{"compound": "O'3-sodium nickelate", "system": "(100) facet, thickness t = 10.1 Å", "method": "HSE06", "net magnetization [μB per atom]": 0.25}
{"compound": "SrCaSn", "space_group": "Pnma, #62", "system": "(010) facet, thickness t = 10.3 Å", "method": "HSE06@PBE", "ionisation energy [eV]": 3.08}
{"compound": "Bi4Sb2S9", "system": "two-dimensional crystal", "method": "HSEsol", "ionisation energy [eV]": 6.40}
{"compound": "Sc3InGa2N6", "space_group": "Cm, #8", "method": "r2SCAN", "one-third of the trace of the high-frequency dielectric tensor": 8.377, "n_avg (long-wavelength limit, mean over directions)": 2.894}
{"compound": "wurtzite zinc(II) sulfide", "system": "(10-10) facet, thickness t = 9.8 Å", "method": "PBEsol", "γ_surf [J/m2]": 0.47}
{"compound": "indium pyrosilicate", "space_group": "C2/m, #12", "system": "neutral O vacancy (V_O) (site 2 of 3), 33-site supercell, all Δμ = 0 relative to the elemental phases", "method": "PBE", "remark": "doubtful", "E_form [eV]": 5.12}
{"compound": "TiCrC2", "space_group": "R-3m, #166", "system": "(11-20) facet, thickness t = 7.3 Å", "method": "PBEsol", "electron work function [eV]": 4.44}
{"compound": "rutile cobalt difluoride", "experiment": "ordered moment = 2.57 μB (rutile, powder, for Co, neutron diffraction)", "method": "HSEsol", "theoretical largest Eg near the Fermi energy [eV]": 4.617, "theoretical electronic gap between occupied and empty levels [eV]": 4.617, "maximum atom-resolved spin moment [μB]": 2.783}
{"compound": "NbBiCl", "space_group": "P3m1, #156", "system": "two-dimensional crystal, 1 monolayer", "method": "rev-vdW-DF2", "electron work function [eV]": 4.06}
{"compound": "Ge2SiN4", "space_group": "R3m", "method": "PBE", "theoretical largest Eg near the Fermi energy [eV]": 1.912, "theoretical electronic gap between occupied and empty levels [eV]": 1.912}
{"compound": "rock-salt ScN", "space_group": "Fm-3m", "system": "(001) surface, 6.8 Å film", "method": "PW91", "ionisation energy [eV]": 3.26}
{"compound": "Ge7C", "space_group": "P3m1", "system": "neutral C-on-Ge antisite (site 3 of 7), 32-atom cell, C-rich", "method": "PET-MAD-S 1.6 (machine-learned potential)", "E_form [eV]": 2.34}
{"compound": "InAlCTe", "space_group": "R3m, #160", "system": "(11-20) facet, thickness t = 5.8 Å", "method": "PBE", "electron affinity χ [eV]": 4.29}
{"compound": "AlBNAs", "space_group": "P1, #1", "system": "neutral Al vacancy (V_Al), 36-atom simulation cell", "method": "PBEsol", "near-Fermi-level density of states (DOS, window half-width ≈ 0.4 eV) [states/eV per atom]": 0.148}
{"compound": "ordered ZrTe1.5Se0.5", "system": "two-dimensional crystal", "method": "PW91", "remark": "doubtful: it includes the strain energy of another functional's geometry", "formation energy [eV/atom]": -1.01}
{"compound": "4H-gallium(II) selenide", "system": "two-dimensional crystal, 1 monolayer", "experiment": "GaSe (P63mc): band gap = 3.0 eV (film, 2 layers, 77 K, scanning tunnelling spectroscopy)", "method": "HSE06@PBE", "theoretical band gap [eV]": 2.83}